ZrCl3 (P63/mcm), neutral Cl vacancy, 24-atom cell; r2SCAN+D3(BJ); mean outward shift of the defect site's first shell of neighbours 0.112 Å; largest shift of a host atom 0.122 Å
orthorhombic As<sub>2</sub>CdPb<sub>2</sub>(100) surface (Cmc2<sub>1</sub>), 9.0-Å-thick slab; DFT-PBEsol; calculated band gap 0.36 eV
orthorhombic platinum monogermanide; PET-OMAD-S (machine-learned potential); formation energy -0.51 eV per atom [experimental value: formation enthalpy -90.79 kJ/mol (direct synthesis calorimetry)]
β-silicon nitride(0001) surface, 5.9-Å-thick slab; vdW-DF (remark: doubtful: it includes the strain energy of another functional's geometry); surface energy 2.75 J/m² [experimental value: Si3N4 (phase not stated): mean surface energy 1.8 J/m² (clean powder)]
NiAs-type nickel(II) sulfide, Ni-site Au (Au<sub>Ni</sub>), 8.33% Au substitution; DFT-PBEsol; density of states within about 0.4 eV of the Fermi level 0.700 states/eV per atom
Au4Ag (C2/m); DFT-PBEsol; shortest distance between two atoms 2.875 Å
orthorhombic Ni<sub>3</sub>Ru<sub>2</sub>Si<sub>10</sub> (Immm); PET-OMat-S (machine-learned potential); shear modulus (Hill average) 40.24 GPa; Young's modulus (Hill average) 111.1 GPa; highest zone-centre vibration of the computed cell 367.2 cm⁻¹; Poisson's ratio (Hill average) 0.381; longitudinal speed of sound in a polycrystal 6.346 km/s; transverse speed of sound in a polycrystal 2.785 km/s
monoclinic ordered NbWS<sub>3.5</sub>Se<sub>0.5</sub> (Pm); GFN1-xTB (tight binding); density of states within about 0.4 eV of the Fermi level 0.530 states/eV per atom
rhombohedral Al<sub>7</sub>Mg (R-3m), Mg-site Ag (Ag<sub>Mg</sub>), site fraction 1/4; DFT-PBEsol; substitution energy -0.54 eV
anti-Ruddlesden-Popper OSb<sub>2</sub>Sr<sub>4</sub>(100) surface, 9.9-Å-thick slab; DFT-PBEsol; electron affinity 2.40 eV
orthorhombic S<sub>8</sub>VW<sub>3</sub> (Pmm2); PBE+D3(BJ); density of states within about 0.4 eV of the Fermi level 0.234 states/eV per atom
TiSnS3Se (P3m1), neutral S vacancy (site 3 of 3), 24-atom cell, from the pure elements; PET-OMat-S+D3(BJ) (machine-learned potential); formation energy 2.40 eV
orthorhombic osmium diboride (Pmmn), B-site C (C<sub>B</sub>), 6.25% C substitution; DFT (r2SCAN); lattice constant a 2.876 Å; lattice constant b 4.672 Å; lattice constant c 4.093 Å; mean distance from the doped site to its 3 nearest neighbours 1.804 Å; change in volume per atom -0.326 %
cubic strontium hafnate; DFT-PBE; shear modulus (Hill average) 98.31 GPa; Young's modulus (Hill average) 245.4 GPa; elastic constant C11 343.2 GPa; elastic constant C12 72.11 GPa; elastic constant C44 79.13 GPa; Poisson's ratio (Hill average) 0.248 [experimental value: SrHfO3 (orthorhombic perovskite, Pnma): shear modulus 87.9 GPa (ceramic, 298 K, 91% dense, ultrasonic pulse-echo), Young's modulus 220 GPa (ceramic, 298 K, 91% dense, ultrasonic pulse-echo)]
tetragonal CGeSi<sub>2</sub> (P-4m2); DFT-PBEsol; lattice constant a 3.474 Å; lattice constant c 9.912 Å; density 3.908 g/cm³; mean distance to the nearest neighbour 2.101 Å; shortest distance between two atoms 1.979 Å
rhombohedral AlAs<sub>2</sub>Sc (R-3m), Al-site Ge (Ge<sub>Al</sub>), site fraction 1/7; vdW-DF (remark: doubtful: it includes the strain energy of another functional's geometry); substitution energy 1.08 eV
orthorhombic FeSeTe(100) surface (Pmn2<sub>1</sub>), 7.5-Å-thick slab; DFT-PBE (remark: doubtful); mean distance to the nearest neighbour 2.341 Å; distance between the film's outermost nuclei 5.879 Å; shortest distance between two atoms 2.249 Å
zinc-blende Si<sub>0.5</sub>Ge<sub>0.5</sub>(110) surface, hydrogen-terminated film, 9.8 Å thick; DFT (r2SCAN); distance between the film's outermost nuclei other than H 7.801 Å; shortest distance between two atoms other than H 2.389 Å
Ga3PAsSb (P3m1), (11-20) surface, 8.1 Å film; DFT-PBEsol; ionization potential 4.88 eV
monoclinic ordered Sc<sub>0.5</sub>In<sub>0.125</sub>Ga<sub>0.25</sub>Al<sub>0.125</sub>N (Cm); PET-MAD-S 1.6+D3(BJ) (machine-learned potential); bulk modulus 213 GPa
triclinic Ga<sub>5</sub>InN<sub>6</sub> (P1), neutral Ga vacancy (V<sub>Ga</sub>) (site 4 of 5), supercell of 24 atoms; DFT (r2SCAN); mean outward shift of the defect site's first shell of neighbours 0.179 Å; largest shift of a host atom 0.212 Å
rhombohedral ordered In<sub>0.2</sub>Al<sub>0.8</sub>Sb(11-20) surface (R3m), 8.8-Å-thick slab; DFT (LDA); ionization potential 4.99 eV
HfNbW2C3 (R3m), (11-20) surface, 6.3 Å film; DFT-PBE; calculated band gap 0.00 eV
cubic CuNi<sub>3</sub>(111) surface (Pm-3m), 4.0-Å-thick slab; PET-OMat-S (machine-learned potential); surface energy 1.89 J/m²
α-PbO2 (Pbcn), (100) surface, 7.6 Å film; hybrid DFT (HSE06); calculated smallest direct gap 1.342 eV
tetragonal ClFLi<sub>2</sub>(110) surface (P4/mmm), 4.8-Å-thick slab; HSE06@PBE (remark: doubtful: the cells may differ in a second way, such as a distortion that only some of them made, so their differences needn't come from the stated change); calculated smallest direct gap 7.785 eV
orthorhombic Ag<sub>2</sub>Sr (Imma); DFT-PBEsol; density of states within about 0.2 eV of the Fermi level 0.355 states/eV per atom
CaWO4 (I41/a), Mo substituting for W, 1 in 4; HSE06@PBE; calculated widest gap near the Fermi level 5.462 eV; calculated gap between filled and empty levels 5.462 eV
HfPdSi (Pnma); PET-MAD-S 1.6 (machine-learned potential); formation energy -0.98 eV per atom
trigonal GaIn<sub>2</sub>SeTe<sub>2</sub> (P3m1), neutral Te on the Ga site (Te<sub>Ga</sub>), 24-atom supercell, elemental reference states; MACE-MPA-0 (machine-learned potential); formation energy 0.95 eV
monoclinic aluminum chloride (C2/m), sheet, 2-layer-thick film; PBE0@PBE; calculated band gap 7.58 eV
Al3Ni2, (0001) film, about 10 Å thick; DFT-PBEsol; calculated band gap 0.00 eV